Calculated properties

Compound & Space group & System & experimental value & Method & Remark & Atomic volume [A^3/atom] \\
\hline
Fr$_2$CsBiH$_2$F$_4$ & No. 139 & - & - & DFT-PBEsol & - & 25.3 \\
MgTe & Fm-3m & +4.5% biaxial strain in the (111) plane & unstrained MgTe (P63mc): volume = 32.42 Å³/atom (diffraction) & LAK & - & 28.9 \\
rock-salt CdO & - & - & volume = 12.94 Å³/atom (diffraction) & r2SCAN-L & - & 13.3 \\
La$_2$NiSi & No. 160 & - & - & DFT-HSE06 & doubtful: it relaxed to a cell whose proportions differ from the given one's by over 8% & 28.3 \\
In3Al2P5 & I-4m2 & - & - & r2SCAN+D4 & - & 23.3 \\
BeCuGaSe$_3$ & No. 8 & - & - & DFT-PBEsol & - & 19.8 \\
AlGa2NAs2 & Imm2 & +2.25% uniaxial strain along [100] & - & DFT-r2SCAN & - & 18.2 \\
PdAu$_4$Sn & No. 2 & - & - & DFT-PBEsol & - & 17.3 \\
TeSe$_3$O & No. 1 & +1% biaxial strain in the (010) plane & - & r2SCAN50 & - & 28.5 \\
CrB-type YCo & Cmcm & - & - & r2SCAN+rVV10 & - & 19.8 \\
Si$_7$C & No. 121 & - & - & DFT-r2SCAN & - & 17.1 \\
AlBP$_2$ & No. 31 & - & - & MACE-MPA-0 (machine-learned potential) & - & 15.7 \\
Ga2AlPSb2 & P3m1 & -1.5% uniaxial strain along [1-100] & - & DFT-r2SCAN & - & 25.9 \\
Zr$_3$TiFe$_2$Al$_6$ & No. 160 & - & - & DFT-r2SCAN & doubtful & 16.5 \\
ordered InBr$_{0.25}$Cl$_{0.75}$ & No. 8 & - & - & DFT-PBEsol & - & 28.3 \\
CdIn$_2$O$_4$ & No. 111 & - & CdIn2O4 (Fd-3m): volume = 13.75 Å³/atom (diffraction) & DFT-r2SCAN & - & 17.4 \\